DFT results

Formula	Symmetry	Case	Theory	Remark	Result	measured
SnSi5C6	P3m1, No. 156	-	HSE06	-	computed largest energy gap near the Fermi level 1.741 eV; computed ε(lowest unoccupied) − ε(highest occupied) 1.741 eV	-
MgGeN2	R3m, No. 160	neutral Ge-on-Mg antisite defect, 28-atom cell	PBEsol+D3	-	computed largest energy gap near the Fermi level 0.384 eV; computed ε(lowest unoccupied) − ε(highest occupied) 0.000 eV	MgGeN2 (Pna21): band gap = 4.28 eV (film, optical transmittance)
Ge3SSeTe	P3m1, No. 156	neutral Se monovacancy, 24-atom cell	LAK	-	computed largest energy gap near the Fermi level 0.485 eV; computed ε(lowest unoccupied) − ε(highest occupied) 0.485 eV	-
AuAlV2O7	C2	W substituting for V, 1 in 6	PBE	-	computed largest energy gap near the Fermi level 1.462 eV; computed ε(lowest unoccupied) − ε(highest occupied) 0.000 eV	-
CoSbS	P213	neutral S-on-Co antisite, 24-atom cell	LDA	doubtful: the moment doesn't fit the electron count, so bands are partly filled on this k-mesh	computed largest energy gap near the Fermi level 0.316 eV; computed ε(lowest unoccupied) − ε(highest occupied) 0.000 eV	undoped CoSbS (Pbca): band gap = 0.69 eV (thermal gap from high-temperature resistivity, Arrhenius fit of resistivity)
MgZnO2	P-4m2, No. 115	Ga substituting for Zn, 10% Ga	PBEsol	-	computed largest energy gap near the Fermi level 1.758 eV; computed ε(lowest unoccupied) − ε(highest occupied) 0.000 eV	Mg0.5Zn0.5O (alloy): band gap = 4.5 eV (film, metastable solid solution)
Cd6TeS3Se2	Cm, No. 8	-	HSE03	-	computed largest energy gap near the Fermi level 1.210 eV; computed ε(lowest unoccupied) − ε(highest occupied) 1.210 eV	-
In6Ga2PAs7	Pm, No. 6	neutral As-on-In antisite defect (site 4 of 6), 32-atom cell	r2SCAN	-	computed largest energy gap near the Fermi level 0.209 eV; computed ε(lowest unoccupied) − ε(highest occupied) 0.209 eV	-
SiO2	Fddd, No. 70	neutral O monovacancy (site 2 of 2), 36-atom cell	PBEsol	-	computed largest energy gap near the Fermi level 5.238 eV; computed ε(lowest unoccupied) − ε(highest occupied) 5.238 eV	undoped SiO2 (phase not stated): band gap = 9.0 eV (300 K)
rock-salt NaCl	Fm-3m	-	HSE06@PBE	-	computed largest energy gap near the Fermi level 6.506 eV; computed ε(lowest unoccupied) − ε(highest occupied) 6.506 eV	band gap = 8.4 eV (rocksalt, 80 K, direct, Γ15(3/2)-Γ1 interband threshold, optical absorption)
BiSbS2I2	Pmc21, No. 26	-	HSE06	-	computed largest energy gap near the Fermi level 2.347 eV; computed ε(lowest unoccupied) − ε(highest occupied) 2.347 eV	-
In2AlN3	Cmc21, No. 36	neutral N monovacancy (next to 2 Al and 2 In), 24-atom cell	AM05	-	computed largest energy gap near the Fermi level 0.954 eV; computed ε(lowest unoccupied) − ε(highest occupied) 0.000 eV	-
LiH2N	Fddd, No. 70	Si substituting for N, 12.5% Si	PBE	-	computed largest energy gap near the Fermi level 0.949 eV; computed ε(lowest unoccupied) − ε(highest occupied) 0.949 eV	-
Al2B3N5	Cm, No. 8	Si substituting for B (site 2 of 3), 11.1% Si	PBEsol	-	computed largest energy gap near the Fermi level 2.536 eV; computed ε(lowest unoccupied) − ε(highest occupied) 0.000 eV	-
MgZnSiO4	Imma, No. 74	neutral native O interstitial, 28-atom cell	optB88-vdW	-	computed largest energy gap near the Fermi level 3.261 eV; computed ε(lowest unoccupied) − ε(highest occupied) 3.261 eV	-
GeSi2N4	Imma, No. 74	-	PBE	-	computed largest energy gap near the Fermi level 1.924 eV; computed ε(lowest unoccupied) − ε(highest occupied) 1.924 eV	-
Hf3ZrO8	P-42m	neutral Zr vacancy, 48-atom cell	r2SCAN	-	computed largest energy gap near the Fermi level 4.181 eV; computed ε(lowest unoccupied) − ε(highest occupied) 4.181 eV	-
SnOS	P213, No. 198	Sc substituting for Sn, 1 in 8	PBE	-	computed largest energy gap near the Fermi level 0.612 eV; computed ε(lowest unoccupied) − ε(highest occupied) 0.000 eV	-
LaYTa2O8	C2	neutral Cu interstitial, 24-atom cell	HSEsol	-	computed largest energy gap near the Fermi level 2.768 eV; computed ε(lowest unoccupied) − ε(highest occupied) 0.721 eV; total magnetic moment per cell 0.999 μ_B; largest local spin magnetic moment μ_spin 0.158 μ_B	-
rhombohedral AlF3	-	-	PBEsol	-	computed largest energy gap near the Fermi level 7.860 eV; computed ε(lowest unoccupied) − ε(highest occupied) 7.860 eV	band gap = 11.0 eV (approximate value)
MgCdZnS3	P3m1	Se substituting for S (next to 3 Cd and 3 Zn), 1 in 12	PBE	-	computed largest energy gap near the Fermi level 0.623 eV; computed ε(lowest unoccupied) − ε(highest occupied) 0.623 eV	-
Sr6AlGaN6	P-6, No. 174	-	PBE0+D3(BJ)	-	computed largest energy gap near the Fermi level 2.090 eV; computed ε(lowest unoccupied) − ε(highest occupied) 2.090 eV	-
Al3B5N8	Cm, No. 8	neutral N monovacancy (site 7 of 8), 32-atom cell	HSE03	doubtful: the moment doesn't fit the electron count, so bands are partly filled on this k-mesh	computed largest energy gap near the Fermi level 1.430 eV; computed ε(lowest unoccupied) − ε(highest occupied) 0.000 eV; total magnetic moment per cell 0.551 μ_B; largest local spin magnetic moment μ_spin 0.079 μ_B	-
CaH2O2	-	sheet	PBE	-	computed largest energy gap near the Fermi level 3.686 eV; computed ε(lowest unoccupied) − ε(highest occupied) 3.686 eV	-
ScSi2NbO8	I-4m2	Hf substituting for Nb, 1 in 4	r2SCAN	-	computed largest energy gap near the Fermi level 3.296 eV; computed ε(lowest unoccupied) − ε(highest occupied) 0.000 eV	-
Ta3VO10	Pm, No. 6	N substituting for O (site 10 of 10), 2.5% N	r2SCAN	-	computed largest energy gap near the Fermi level 1.094 eV; computed ε(lowest unoccupied) − ε(highest occupied) 1.094 eV	-
BiScAl2O6	R3	neutral Li interstitial, 40-atom cell	r2SCAN	doubtful: the moment doesn't fit the electron count, so bands are partly filled on this k-mesh	computed largest energy gap near the Fermi level 3.335 eV; computed ε(lowest unoccupied) − ε(highest occupied) 0.000 eV	-
SrCaO2	R-3m, No. 166	-	HSE06	-	computed largest energy gap near the Fermi level 4.926 eV; computed ε(lowest unoccupied) − ε(highest occupied) 4.926 eV	-
Na3LiS4	P3m1, No. 156	-	PBEsol	-	computed largest energy gap near the Fermi level 1.190 eV; computed ε(lowest unoccupied) − ε(highest occupied) 1.190 eV	-
TiO2	Imma	V substituting for Ti, under +3% of biaxial strain in the (100) plane, 1 in 10	PBE0+D3(BJ)	doubtful	computed largest energy gap near the Fermi level 3.366 eV	undoped TiO2 (phase not stated): band gap = 3.0 eV (bulk)
BiSb3Se2Te4	Cm, No. 8	neutral Sb monovacancy (site 3 of 3), 30-atom cell	r2SCANh	doubtful: the step to a band edge, which was taken from another method's bands, may not hold here	computed largest energy gap near the Fermi level 0.328 eV; computed ε(lowest unoccupied) − ε(highest occupied) 0.000 eV	-
Pb2SSe	R-3m, No. 166	neutral Pb monovacancy, 28-atom cell	PBEsol	-	computed largest energy gap near the Fermi level 0.512 eV; computed ε(lowest unoccupied) − ε(highest occupied) 0.000 eV	undoped PbS0.5Se0.5 (alloy, Fm-3m): band gap = 0.33 eV (300 K)